Experiment gives CdCr2Se4 (Fd-3m) a saturation moment per atom of 0.8571 μB (powder, SQUID magnetometry at low temperature). Within r2SCANh, spinel cadmium chromium selenide (Fd3̄m) is found to have a magnetization M of 0.86 μ_B/atom.

In experiments on GdRh (phase not stated), the saturation moment per atom is 3.3 μB (4.2 K). Within vdW-DF3-opt2, CsCl-type GdRh is found to have a magnetization M of 3.50 μ_B/atom.